DFT results

Within r2SCAN+rVV10, the (112) surface of RbAgZrTeSe2 (Cmcm) is found to have a surface energy γ of 0.48 J m-2. Within HSEsol, SrAlBO4 (I-4) is found to have a volume per atom of 12.3 A^3/atom. CsAsS6 (No. 31) was studied in r2SCAN+rVV10, where its shear modulus equals 4.8 GPa and its Young's modulus (Y) equals 12.7 GPa. Within r2SCAN+rVV10, CaSnF6 (No. 148) is found to have an energy of the next band above the CBM at the same k-point, relative to the CBM of 4.23 eV, a smallest energy separation to the next band among states near the valence band maximum of 0.00 eV, an effective hole mass m_h* along the direction of smallest mass of 18.05 m_e, a highest hole effective mass in any crystal direction of 20.65 m_e, an energy separation between the VBM and the opposite-spin valence band edge of 0.00 eV and an energy separation between the highest and second-highest valence bands at the VBM k-point of 0.12 eV. Within r2SCAN+rVV10, CsTi3InSn4 (No. 191) is found to have a formation energy per atom of -0.24 eV/atom. Within r2SCAN meta-GGA, NaRhSi (P4/nmm) is found to have a formation energy per atom of -0.40 eV/atom. a (10-1)-oriented TiVO4 surface (No. 11) was studied in r2SCAN+rVV10, where its surface energy γ equals 0.82 J m-2. Nb4N5 (No. 119) was studied in r2SCAN meta-GGA, where its volume per atom equals 10.5 A^3/atom. As measured, Nb4N5 (I4/m) has a volume of 11.28 Å³/atom (diffraction). Within r2SCAN+rVV10, the (010) surface of Cd(OH)F (Pnma) (against: Si) is found to have an ionization potential (semilocal DFT) of 6.93 eV and a CBM depth below vacuum (semi-local functional) of 4.45 eV. CsZr4N5 (R-3m) was studied in r2SCAN meta-GGA, where its bulk modulus equals 162 GPa. a (10-10)-oriented Co3Ir surface (No. 194) was studied in r2SCAN meta-GGA, where its electron work function equals 4.74 eV. Within r2SCAN meta-GGA, Hf4Ni15Sn (No. 123) is found to have a volumetric mass density of 11.31 g cm⁻³, an energy relative to competing phases of 15 meV per atom, an E_coh of 5.34 eV/atom and an electronic DOS g(E_F) of 0.09 per eV per atom. NaCaGeTeSe2 (No. 12) was studied in HSE06 hybrid DFT, where its theoretical band gap E_g equals 2.76 eV. Within r2SCAN meta-GGA, La2Pt (No. 58) is found to have a formation energy per atom of -0.82 eV/atom. Ru4SeS7 (R-3) was studied in r2SCAN meta-GGA, where its volume per atom equals 15.2 A^3/atom. C_i in Ni2ZnGe (No. 225) was studied in r2SCAN meta-GGA, where its E_bind (single C interstitial) equals -2.45 eV, its volume change on inserting one C atom equals 12.0 Å^3 and its change in total magnetic moment of the cell on adding one C atom equals 0.00 μ_B.